Simulation summary

[PET-OMat-S (machine-learned potential)] hexagonal Ru₃Ni in P6̄m2, #187: atomic volume = 13.2 Å³ per atom
[rigid-ion Morse (force field)] hexagonal ordered Ge₀.₅Si₀.₅O₂ in P6₃, #173, -1% isotropic strain within the (0001) plane: atomic volume = 18.6 Å³ per atom
[r2SCAN meta-GGA] tetragonal PtCuAl₂ in P4/mmm, #123: atomic volume = 13.8 Å³ per atom
[PBE+D3(BJ)] NbVSe2Te2 in P-6m2, at 3 GPa: atomic volume = 20.9 Å³ per atom
[DFT-LDA] LiAl7 in P-6m2: atomic volume = 15.8 Å³ per atom
[MACE-MPA-0 (machine-learned potential)] hexagonal WVSb₂ in P6̄m2, #187 (remark: doubtful: it relaxed to a cell whose proportions differ from the given one's by over 8%): atomic volume = 19.3 Å³ per atom
[PET-OMat-S (machine-learned potential)] Na2Zn2CSe in P4mm, -1.5% uniaxial strain along [110]: atomic volume = 18.2 Å³ per atom
[DFT (PBE)] cubic ZnSe: atomic volume = 24.2 Å³ per atom; vs expt.: volume 22.55 Å³/atom (diffraction)
[DFT (PBE)] monoclinic ordered Sn₀.₅Si₀.₅Se₂ in C2, #5: atomic volume = 33.6 Å³ per atom
[r2SCAN meta-GGA] trigonal Ba₃ZrPb₂O₉ in P3̄m1, #164: atomic volume = 15.4 Å³ per atom
[MACE-MPA-0 (machine-learned potential)] Sr2ZrSnO6 in I4/m, +0.8% uniaxial strain along [001]: atomic volume = 14.1 Å³ per atom
[DFT (PBE)] cubic Ni₂MnGa in Fm3̄m, #225: atomic volume = 12.2 Å³ per atom
[PBE+D3] hexagonal ordered GaSe₀.₅S₀.₅ in P6̄m2, #187: atomic volume = 23.9 Å³ per atom
[DFT (PBEsol)] trigonal InGa₅As₆ in P3m1, #156, -3% [0001] uniaxial strain: atomic volume = 23.1 Å³ per atom
[DFT (PBE)] tetragonal HfCrFe₂ in P4/mmm, #123, -2.4% [001] uniaxial strain: atomic volume = 13.2 Å³ per atom
[r2SCAN meta-GGA] orthorhombic ordered Mg₀.₃₇₅Cd₀.₃₇₅Zn₀.₂₅O in Pmm2, #25, +1.5% isotropic strain within the (001) plane: atomic volume = 11.1 Å³ per atom